r2SCAN+rVV10 gives GaCu3 [P6_3/mmc, #194] a shear modulus of 54 GPa and a Young's modulus of 146 GPa.
HSEsol gives BaGe2O5 (barium digermanate) [Cmce, #64] an energy of formation of -2.20 eV per atom.
r²SCAN gives the (110) surface of Ti2Ni21B6 [Fm-3m] a surface energy of 2.67 J/m².
r2SCAN+rVV10 predicts that the (001) surface plane of tetragonal strontium stannate (remark: from the mean of two faces 1.5 eV apart; about 1.7 eV more on a face of like energy; the crystal distorts in a learned potential) has a semilocal electron affinity of 2.63 eV and a semilocal ionisation energy of 5.26 eV. Experimentally, SrSnO3 (Pnma) has an ionisation energy of 7.923 eV (film, 11 nm, in situ UPS).
r²SCAN gives the (11-1) surface of monoclinic ZrO2 [P21/c] a semilocal ionisation energy of 7.12 eV and a semilocal electron affinity of 2.96 eV. In the lab, ZrO2 (phase not stated) shows an electron affinity of 2.4 eV.
r²SCAN predicts that the (001) surface plane of Al3Zr5 [I4/mcm, #140] has a surface energy of 1.77 J/m².
the study of adsorption in HSE06 (starting from r2SCAN's structures) gives the (010) surface plane of Nb4TaB6 [Cmmm, #65] (remark: on one of two sides that nearly tie) an adsorption energy of H by HSE06 of -1.26 eV.
HSE gives MoMg3O6 [R-3, #148] a theoretical band gap of 3.82 eV.
r²SCAN gives the (112) surface plane of CrB-type AlHf [Cmcm, #63] a surface energy of 2.00 J/m².
r²SCAN gives HfGe [Pnma] an energy of formation of -0.70 eV per atom.
r²SCAN predicts that neutral V_{Cd} in GaCd2CuSe4 [I-42m, #121] (Cd-rich growth conditions) has a defect formation energy of 2.13 eV.
GGA-PBEsol predicts that O_{i} in In2Mg6N [P4/mmm, #123] has a binding energy of one added O atom of 4.40 eV, a volume that one added O atom takes up of -5.0 Å³ and a change of the cell's net moment with one O atom added of 0.00 μB.
HSE gives Bi5NaO8 [P-1, #2] a theoretical band gap of 3.63 eV.
r²SCAN gives CuNi3 [Pm-3m, #221] a largest atomic moment of 0.62 μB, a magnetisation of 0.47 T, a size of the spin polarisation at Fermi level of 62 % and a lead of parallel spins over the best other order of 52 meV per magnetic atom.
r²SCAN gives the (110) surface plane of GaZnAgS3 [I-42d, #122] a surface energy of 0.46 J/m².
r²SCAN predicts that the (10-11) surface plane of Lu5Ge3 [P6_3/mcm, #193] has a work function of 3.37 eV.
r²SCAN predicts that Sm2O3 [C2/m] has a volume of 14.9 Å³ per atom. In the lab, it shows a volume of 14.97 Å³/atom (diffraction).
r²SCAN predicts that the (001) surface plane of NiGdSi2 [Cmcm, #63] has a surface energy of 1.48 J/m².
PBEsol against the same mixture relaxed again predicts that Cu2ScO4 [C2/c] (compare: mixture) has an energy in PBEsol above the mixture of its competing phases of -5 meV per atom.
r²SCAN predicts that InRhLa [P-62m, #189] has a density of 8.49 g/cm³, an energy above competing phases of 14 meV/atom, a cohesive energy of 4.73 eV/atom and a states at Fermi level of 0.77 per eV per atom.
r2SCAN+rVV10 gives Ta3In [P4/mmm] a shear modulus of 85 GPa and a Young's modulus of 219 GPa.
a hydrogen-like model (on r2SCAN+rVV10's band mass) predicts that P_{Sn} in SnZnSbAs [Cc, #9] (remark: a hydrogen-like estimate) has a defect's donor level by HSE06, below the conduction-band bottom of 0.00 eV and a defect's deepest level by HSE06, from the nearer band edge of 0.00 eV.
r²SCAN predicts that AlPrCaO4 [Cmcm, #63] has an energy of formation of -3.46 eV per atom.
r²SCAN gives the (10-11) surface plane of Cu4SbP10 [R3m, #160] an adsorption energy of whole H2 in r2SCAN of -0.20 eV.
PET-MAD, by classical dynamics at 300 K predicts that Ta2B (ditantalum boride) [I4/mcm, #140] (temperature: 1600) has a linear thermal expansion at 300 K in dynamics under a universal potential of 5.5 10⁻⁶/K.
HSE gives BeGeN2 [Pna2_1, #33] a theoretical least direct gap of 5.10 eV, a theoretical band gap with spin-orbit coupling of 5.09 eV, a density of 4.99 g/cm³ and an energy above competing phases of -150 meV/atom. As measured, BeGeN2 (Pmc21) has a band gap of 4.9 eV (powder, diffuse reflectance).
RPBE gives the (112) surface of VFe6Ge [P4/mmm] (slab: large) an adsorption energy of CH3 by RPBE of 0.43 eV.
HSE gives CrSn24Ge7Te32 [R3m] a theoretical band gap of 0.00 eV.
r2SCAN+rVV10 gives CuSiAsTe [R3m, #160] a shear modulus of 19 GPa and a Young's modulus of 53 GPa.
r²SCAN gives ZnRu4Nb3 [P4/mmm, #123] a net moment of 0.00 μB per atom.
r²SCAN gives the (10-1) surface of MnRuAs2 [P21/m] (remark: on (10−1), O next to Mn, H to As) a barrier to splitting adsorbed H2O in r2SCAN of 0.69 eV and a transition-state energy for splitting H2O in r2SCAN of -0.039 eV.
r2SCAN+rVV10 gives ScSbS3 [R3m, #160] a volume of 22.7 Å³ per atom.